Calculated properties

When BiNaSTe (R3m, #160) is calculated with r²SCAN, the lowest zone-center optical phonon frequency (negative if imaginary) is 67.45 cm^-1. We ran PET-OMat-S (machine-learned potential) on BiHfTi2 (P4/mmm, #123) (remark: without LO-TO splitting) and found that its highest optical phonon frequency at Γ is 200 cm^-1. When CrGa2N3 (C2/m, #12) is calculated with HSE06, the cell volume per atom is 9.2 Å3/atom. When Pt3Mo2Mg (P4/mmm, #123) is calculated with optB88-vdW (remark: doubtful: the average over energy may be far from the value at the Fermi level itself, and can even change the other way), the DOS near E_F (about ±0.2 eV) is 0.715 states/eV per atom. We ran PBEsol on BiBa4Te2Br (I4/mmm, #139) (remark: doubtful) and found that its average electron effective mass is 0.34 m_e. When Pd4Se (P-421c) (+3.6% uniaxial strain along [001]) is calculated with OFR2, the cell volume per atom is 15.6 Å3/atom. We ran r²SCAN on Cu2Nb3 (I4/mmm, #139) (P = 4 GPa) and found that its cell volume per atom is 15.3 Å3/atom. We ran r2SCAN+SOC on TiTlAuAg2S4 (P-42m, #111) (remark: doubtful: it includes the strain energy of another functional's geometry) and found that its alloy formation enthalpy from the P-43m parent compounds Ag3TlTiS4 and Au3TlTiS4 is -0.395 meV/atom. We ran GFN1-xTB (tight binding) on ordered Sn0.25Ge0.625Si0.125 (P3m1, #156) (+3% strain applied along the [0001] axis) and found that its lowest zone-center optical phonon frequency (negative if imaginary) is 31.75 cm^-1. When InBPAs (P3m1) is calculated with r²SCAN, the Voigt–Reuss–Hill shear modulus is 51.31 GPa, the aggregate Young's modulus Y (VRH) is 127.8 GPa, the c11 is 141.3 GPa, the c12 is 45.30 GPa and the c13 is 37.70 GPa. We ran PBEsol on chalcopyrite copper aluminum diselenide and found that its Voigt–Reuss–Hill shear modulus is 29.48 GPa, its aggregate Young's modulus Y (VRH) is 77.98 GPa, its c11 is 97.89 GPa, its c12 is 59.69 GPa, its c13 is 61.61 GPa and its c33 is 98.45 GPa. We ran r2SCANh on H4NF (P-43m) and found that its computed band gap is 8.41 eV. In the lab, SrGeO3 (cubic perovskite, Pm-3m) at ambient pressure shows a smallest direct gap of 3.5 eV. When cubic perovskite strontium germanate (P = 10 GPa) is calculated with rSCAN, the computed direct band gap is 2.123 eV. We ran HSE06 on ordered MgS0.5Te0.5 (R3m, #160) and found that its computed band gap is 2.33 eV. When BaCN2 (barium cyanamide) (C2/m, #12) is calculated with LDA, the cell volume per atom is 19.4 Å3/atom. We ran HSE06 on AlNiGe (F-43m, #216) (P = 8 GPa) and found that its lowest zone-center optical phonon frequency (negative if imaginary) is 235.9 cm^-1. We ran r²SCAN on AuBa2As (R-3m, #166) and found that its ρ is 5.983 g/cm^3, its mean nearest-neighbor separation is 3.313 angstrom, its a-axis length is 4.814 angstrom, its c-axis lattice parameter is 22.67 angstrom and its min. NN distance for Au is 3.466 angstrom. When GaAl3In2As4Sb2 (Cm, #8) is calculated with PBEsol, the Voigt–Reuss–Hill shear modulus is 30.02 GPa, the aggregate Young's modulus Y (VRH) is 76.75 GPa, the maximum zone-centre vibrational frequency of the computational cell is 345.4 cm^-1, the alloy formation enthalpy from the Cm parent compounds InGa2As2Sb and InAl2As2Sb is 1.672 meV/atom, the Poisson's ratio (Hill) is 0.278 and the theoretical Vickers hardness (H_v, empirical model) is 4.534 GPa. When LiAlTe2 (lithium aluminum telluride) (P3m1, #156) is calculated with WC, the E_form is -0.59 eV/atom. When K3TeO4Cl (P-43m, #215) is calculated with MACE-MPA-0 (machine-learned potential), the polycrystalline P-wave velocity is 3.851 km s⁻¹, the polycrystalline transverse sound velocity is 2.040 km s⁻¹ and the θ_D from the mean sound velocity is 235.2 K. We ran optB88-vdW on PbCdF6 (R-3, #148) and found that its computed band gap is 1.99 eV. When SrPbO3 (C2/m) is calculated with PBEsol, the polycrystalline transverse sound velocity is 1.729 km s⁻¹ and the θ_D from the mean sound velocity is 229.5 K. We ran CHGNet 0.3.0 (machine-learned potential) on NiCuMoTi3 (I4/mmm, #139) and found that its cell volume per atom is 14.6 Å3/atom. We ran HSE06 on CuMg (Cmcm, #63) and found that its computed band gap is 0.00 eV.